Simulation summary

- VSiSb [P4/nmm], molybdenum dopant on a vanadium site, 1 out of 8: DFT-PBEsol DOS near EF (about ±0.4 eV) 0.309 states/eV per atom
- ordered Hf0.75Zr0.25Sb0.5As0.5 [P3m1], neutral native arsenic interstitial, 32 atoms per supercell, pure elements as reference: r2SCAN+D3(BJ)-ATM+SOC (remark: doubtful: it includes the strain energy of another functional's geometry) energy of formation 3.04 eV
- Al2B3P4As [R3m]: DFT-PBEsol (remark: doubtful: the gap is so narrow that the bands may be inverted) conduction-band effective mass 0.37 m0
- CdZn5S3Se3 [Cm], lithium dopant on a zinc site (site 3 of 5), 1 out of 15: DFT-r2SCAN lattice parameter a 14.74 Å, length of lattice vector b 3.934 Å, c lattice constant 9.468 Å, mean dopant–neighbour distance over the 4 closest atoms 2.441 Å, volumetric strain based on volume per atom -0.183 %
- La5Ag4 [C2/m], (010)-oriented surface, 4.0 Å thick film: r2SCAN+D3(BJ)+SOC (remark: doubtful: it includes the strain energy of another functional's geometry) surface formation energy 1.02 J/m2
- Zr4TiZn [P4/mmm]: DFT-PBEsol DOS near EF (about ±0.2 eV) 1.175 states/eV per atom
- ordered Cu2MgSi0.5Ge0.5S4 [Amm2]: DFT-HSE06 lattice parameter a 7.669 Å, length of lattice vector b 7.665 Å, c lattice constant 10.41 Å, D_calc 3.583 g/cm3, average nearest-neighbor distance 2.248 Å, S–neighbour distance averaged over the 4 closest atoms 2.321 Å
- LaYBC2 [I4mm]: PET-OMat-S (machine-learned potential) atomic volume 15.9 Å3/atom
- VP2O7 [P1], neutral O vacancy (site 1 of 4), 40-atom cell: DFT-PBEsol (remark: doubtful: it relaxed to a cell whose proportions differ from the given one's by over 8%) total magnetic moment per cell 6 μB, maximum spin magnetic moment on a single atom 1.470 μB
- L12 CoPt3, cadmium dopant on a platinum site, 1 out of 24: DFT-PBEsol lattice parameter a 3.839 Å, mean dopant–neighbour distance over the 12 closest atoms 2.745 Å, volumetric strain based on volume per atom 0.709 %
- MgPd2Cu [P4/mmm]: DFT-PBEsol DOS near EF (about ±0.4 eV) 0.282 states/eV per atom
- monoclinic ZrO2 [P2_1/c], zinc dopant on a zirconium site, 1 out of 8: DFT-HSE06 calculated largest energy gap near the Fermi level 3.192 eV, calculated energy gap between occupied and unoccupied states 1.741 eV, total magnetic moment per cell 2 μB, maximum spin magnetic moment on a single atom 0.790 μB; vs expt.: undoped ZrO2 (P21/c): band gap = 5.5 eV
- Sr2SnO4 [Cmce], (110)-oriented surface, 7.8 Å thick film: DFT-PBEsol VBM depth below vacuum 5.03 eV
- Ca2SnSe4 [Pbam], (010) surface, 5.8 Å film: DFT-PBEsol surface formation energy 0.64 J/m2
- Pt2Co4Ni3IrAl10 [Cm]: MACE-MPA-0 (machine-learned potential) bulk modulus B 188 GPa
- MgTa2S4 [Pnnm]: PET-MAD-S 1.6+D3(BJ) (machine-learned potential) atomic volume 17.7 Å3/atom
- Ba3CrO5 [I4/mcm], neutral Cr vacancy, 36-atom cell: PBE0 calculated energy gap between occupied and unoccupied states 1.475 eV, total magnetic moment per cell 2 μB, maximum spin magnetic moment on a single atom 0.838 μB
- MgScTiS4 [Imma]: PBEsol+DMFT largest paramagnetic-state d-shell local moment at long times 0.885 μB, largest instantaneous d-shell magnetic moment 1.521 μB
- InSbS2Se [P21/m], sheet, 1 layer: HSEsol VBM depth below vacuum 6.30 eV
- Mg4Pt2PdAu [R-3m], neutral Au-on-Pt antisite, 32-atom cell, from the pure elements: DFT-HSE06 (remark: doubtful: it includes the strain energy of another functional's geometry) energy of formation 0.78 eV
- ZrSn2Se6 [R-3], sheet, 3 layers: rVV10 (remark: doubtful: the cells may differ in a second way, such as a distortion that only some of them made, so their differences needn't come from the stated change) cleavage energy 0.38 J/m2
- CaY2O4 [Fd-3m]: DFT-HSE06 bulk modulus B 120 GPa
- RuPdPtO6 [P312]: SCAN (remark: doubtful: it includes the strain energy of another functional's geometry) formation energy referenced to the P-31m phases of RuPd2O6 and RuPt2O6 -3.103 meV/atom
- PtAgCu6 [P4/mmm], neutral copper vacancy (next to 4 Ag and 8 Cu), 32 atoms per supercell, pure elements as reference: rev-vdW-DF2 (remark: doubtful: it includes the strain energy of another functional's geometry) energy of formation 0.74 eV